First-principles data

At the PET-OMAD-S (machine-learned potential) level, Na (Im-3m) (at 4 GPa) shows a G_Hill of 4.55 GPa, a modulus of elasticity (Hill average) of 12.69 GPa, an elastic modulus C11 of 22.26 GPa, an elastic modulus C12 of 19.34 GPa, an elastic modulus C44 of 9.26 GPa and a Poisson's ratio (Voigt–Reuss–Hill average) of 0.396. When Na (Im-3m) at ambient pressure is measured, the shear modulus is 2.53 GPa. When Na (bcc, Im-3m) at ambient pressure is measured, the Young's modulus is 6.8 GPa (298 K), the C11 is 7 GPa (single crystal, 298 K), the C44 is 4.2 GPa and the Poisson's ratio is 0.34 (298 K). When Na (cubic, Im-3m) at ambient pressure is measured, the C12 is 6.22 GPa (single crystal, 299 K).

At the GGA-PBEsol level, AlSb (F-43m) shows a G_Hill of 29.17 GPa, a modulus of elasticity (Hill average) of 74.10 GPa, an elastic modulus C11 of 80.74 GPa, an elastic modulus C12 of 40.17 GPa and an elastic modulus C44 of 37.22 GPa. As measured, it has a shear modulus of 31.9 GPa, a Young's modulus of 83 GPa (polycrystal, 298 K), a C11 of 89.39 GPa (sphalerite, 300 K, ultrasonic wave propagation), a C12 of 44.3 GPa (300 K) and a C44 of 41 GPa.

According to PET-OMAD-S (machine-learned potential), NbP2 (C2/m) has a G_Hill of 89.01 GPa, a modulus of elasticity (Hill average) of 221.9 GPa, a max. Γ phonon freq. (computed cell) of 396.4 cm^-1, a Poisson's ratio (Voigt–Reuss–Hill average) of 0.246, a vL (polycrystal) of 6.947 km s⁻¹ and a polycrystalline transverse sound velocity of 4.030 km s⁻¹.

According to GGA-PBEsol, ordered In0.25Al0.75As (R3m) has a G_Hill of 35.42 GPa, a modulus of elasticity (Hill average) of 90.44 GPa, an elastic modulus C11 of 121.2 GPa, an elastic modulus C12 of 43.68 GPa and an elastic modulus C13 of 36.61 GPa.

According to PET-OMAD-S (machine-learned potential), Heusler LuCu2In (Fm-3m) has a G_Hill of 36.72 GPa, a modulus of elasticity (Hill average) of 97.57 GPa, an elastic modulus C11 of 126.9 GPa, an elastic modulus C12 of 78.74 GPa, an elastic modulus C44 of 48.76 GPa and a Poisson's ratio (Voigt–Reuss–Hill average) of 0.328.

According to GGA-PBEsol, ordered Sc0.75In0.25N (I4/mmm) has a G_Hill of 138.7 GPa, a modulus of elasticity (Hill average) of 339.1 GPa, an elastic modulus C11 of 369.6 GPa, an elastic modulus C12 of 119.9 GPa and an elastic modulus C13 of 122.2 GPa.

At the PET-MAD-S 1.6 (machine-learned potential) level, ordered Hf0.5Ti0.25Zr0.25N (I-4m2) shows a G_Hill of 134.5 GPa, a modulus of elasticity (Hill average) of 336.6 GPa, an elastic modulus C11 of 519.9 GPa, an elastic modulus C12 of 80.74 GPa, an elastic modulus C13 of 79.30 GPa and an elastic modulus C33 of 511.8 GPa.

According to PET-OMAD-S (machine-learned potential), CaWO4 (I41/a) has a G_Hill of 28.31 GPa, a modulus of elasticity (Hill average) of 76.12 GPa, an elastic modulus C11 of 142.2 GPa, an elastic modulus C12 of 69.54 GPa, an elastic modulus C13 of 47.10 GPa and an elastic modulus C33 of 127.9 GPa. Experiment gives CaWO4 (I41/a) a shear modulus of 37.41 GPa (tetragonal, 293 K, Hill average of measured adiabatic single-crystal elastic constants), a Young's modulus of 96 GPa, a C11 of 143 GPa (single crystal, 293 K), a C12 of 55.4 GPa (single crystal, 293 K), a C13 of 41 GPa (scheelite, single crystal, 298 K) and a C33 of 135.6 GPa (4.2 K, ultrasound velocities).

According to PET-OMAD-S (machine-learned potential), HfAu2Zn (Fm-3m) has a G_Hill of 23.43 GPa, a modulus of elasticity (Hill average) of 66.78 GPa, an elastic modulus C11 of 162.1 GPa, an elastic modulus C12 of 141.4 GPa, an elastic modulus C44 of 40.19 GPa and a Poisson's ratio (Voigt–Reuss–Hill average) of 0.425.

At the GGA-PBEsol level, zinc-blende GaAs shows a G_Hill of 43.10 GPa, a modulus of elasticity (Hill average) of 107.1 GPa, an elastic modulus C11 of 109.4 GPa, an elastic modulus C12 of 49.33 GPa, an elastic modulus C44 of 54.91 GPa and a Poisson's ratio (Voigt–Reuss–Hill average) of 0.243. Experiment gives it a shear modulus of 46.6 GPa, a Young's modulus of 117 GPa, a C11 of 118 GPa (293 K), a C12 of 53.2 GPa (zincblende, single crystal, pure), a C44 of 59.4 GPa (zinc blende, 300 K) and a Poisson's ratio of 0.25.

According to PET-OMAD-S (machine-learned potential), K3As (P63/mmc) has a G_Hill of 6.55 GPa, a modulus of elasticity (Hill average) of 16.89 GPa, an elastic modulus C11 of 23.63 GPa, an elastic modulus C12 of 11.95 GPa, an elastic modulus C13 of 4.71 GPa and an elastic modulus C33 of 30.29 GPa.

According to MACE-MPA-0 (machine-learned potential), RhMoWTa (F-43m) has a G_Hill of 54.93 GPa, a modulus of elasticity (Hill average) of 155.1 GPa, an elastic modulus C11 of 328.4 GPa, an elastic modulus C12 of 272.9 GPa, an elastic modulus C44 of 86.55 GPa and a Poisson's ratio (Voigt–Reuss–Hill average) of 0.411.

According to GGA-PBEsol, BAlN2 (P3m1) has a G_Hill of 143.8 GPa, a modulus of elasticity (Hill average) of 362.5 GPa, an elastic modulus C11 of 438.6 GPa, an elastic modulus C12 of 160.3 GPa and an elastic modulus C13 of 112.5 GPa.

According to rev-vdW-DF2, BN (P-6m2) ((0001) biaxial strain, ε = +1.5%) has a G_Hill of 98.74 GPa, a modulus of elasticity (Hill average) of 232.8 GPa, an elastic modulus C11 of 799.6 GPa, an elastic modulus C12 of 144.3 GPa and an elastic modulus C13 of -7.66 GPa. In experiments on unstrained BN (cubic, F-43m), the shear modulus is 409 GPa. In experiments on unstrained BN (hexagonal, P63/mmc), the Young's modulus is 33.8 GPa (ceramic, 298 K, hot-pressed, perpendicular to pressing direction).

According to GGA-PBE, TaNb3P4 (C2) has a G_Hill of 114.4 GPa, a modulus of elasticity (Hill average) of 286.8 GPa, a max. Γ phonon freq. (computed cell) of 399.8 cm^-1, a ΔH_mix relative to NbP (I41md) and TaP (I41md) of -1.238 meV atom⁻¹, a Poisson's ratio (Voigt–Reuss–Hill average) of 0.253 and a vL (polycrystal) of 6.752 km s⁻¹.

According to GGA-PBEsol, rock-salt NaI has a G_Hill of 9.21 GPa, a modulus of elasticity (Hill average) of 23.47 GPa, an elastic modulus C11 of 36.61 GPa, an elastic modulus C12 of 7.63 GPa, an elastic modulus C44 of 6.75 GPa and a Poisson's ratio (Voigt–Reuss–Hill average) of 0.274. In experiments on NaI (Fm-3m), the shear modulus is 8.5 GPa (polycrystal, 298 K), the Young's modulus is 22 GPa, the C11 is 30.2 GPa (rocksalt), the C12 is 8.8 GPa (NaCl structure, single crystal, 298 K, adiabatic, ultrasonic), the C44 is 7.33 GPa (300 K) and the Poisson's ratio is 0.27 (cubic, 293 K, polycrystal average from single-crystal data).

According to PET-OMAD-S (machine-learned potential), ordered BeSe0.5S0.5 (P-4m2) has a G_Hill of 56.66 GPa, a modulus of elasticity (Hill average) of 138.7 GPa, a max. Γ phonon freq. (computed cell) of 629.6 cm^-1, a ΔH_mix relative to BeSe (F-43m) and BeS (F-43m) of 15.09 meV atom⁻¹, a Poisson's ratio (Voigt–Reuss–Hill average) of 0.224 and a vL (polycrystal) of 6.783 km s⁻¹.

According to SevenNet-l3i5 (machine-learned potential), ordered Mg0.5Zn0.5Se (P3m1) has a G_Hill of 17.06 GPa, a modulus of elasticity (Hill average) of 45.79 GPa, an elastic modulus C11 of 70.74 GPa, an elastic modulus C12 of 38.31 GPa, an elastic modulus C13 of 32.37 GPa and an elastic modulus C33 of 88.30 GPa.

At the GGA-PBEsol level, ordered In0.75Al0.25Sb (P-43m) shows a G_Hill of 22.36 GPa, a modulus of elasticity (Hill average) of 57.56 GPa, an elastic modulus C11 of 65.24 GPa, an elastic modulus C12 of 35.02 GPa, an elastic modulus C44 of 29.08 GPa and a Poisson's ratio (Voigt–Reuss–Hill average) of 0.287.

At the PET-OMAD-S (machine-learned potential) level, rock-salt YAs shows a G_Hill of 49.63 GPa, a modulus of elasticity (Hill average) of 124.7 GPa, an elastic modulus C11 of 196.9 GPa, an elastic modulus C12 of 29.40 GPa, an elastic modulus C44 of 34.47 GPa and a Poisson's ratio (Voigt–Reuss–Hill average) of 0.256.

At the DFT-LDA level, NaCl-type AgCl shows a G_Hill of 8.84 GPa, a modulus of elasticity (Hill average) of 25.46 GPa, an elastic modulus C11 of 99.27 GPa, an elastic modulus C12 of 55.38 GPa, an elastic modulus C44 of 4.30 GPa and a Poisson's ratio (Voigt–Reuss–Hill average) of 0.439. In the lab, AgCl (Fm-3m) shows a shear modulus of 8.1 GPa (rock salt, 300 K, Hill average of single-crystal constants, ultrasonic pulse), a Young's modulus of 20 GPa, a C11 of 60.1 GPa (single crystal, 293 K, ultrasonic), a C12 of 36.4 GPa (rock-salt, single crystal, 300 K), a C44 of 6.25 GPa (NaCl structure, single crystal, 298 K) and a Poisson's ratio of 0.41 (cerargyrite).

At the PET-OMAD-S (machine-learned potential) level, Ru6YLaB4 (P6/mmm) shows a G_Hill of 85.27 GPa, a modulus of elasticity (Hill average) of 226.2 GPa, an elastic modulus C11 of 325.1 GPa, an elastic modulus C12 of 192.6 GPa, an elastic modulus C13 of 140.9 GPa and an elastic modulus C33 of 352.2 GPa.

At the PET-OMAD-S (machine-learned potential) level, ordered Cd0.5Zn0.5S0.5Se0.5 (R3m) shows a G_Hill of 22.09 GPa, a modulus of elasticity (Hill average) of 58.96 GPa, an elastic modulus C11 of 89.51 GPa, an elastic modulus C12 of 40.93 GPa, an elastic modulus C13 of 40.37 GPa and an elastic modulus C33 of 114.5 GPa.

According to GGA-PBE, wurtzite ZnSe has a G_Hill of 26.53 GPa, a modulus of elasticity (Hill average) of 68.84 GPa, an elastic modulus C11 of 94.53 GPa, an elastic modulus C12 of 42.71 GPa and an elastic modulus C13 of 31.27 GPa. In experiments on ZnSe (F-43m), the shear modulus is 28.5 GPa (polycrystal). In experiments on ZnSe (zincblende, F-43m), the Young's modulus is 67 GPa.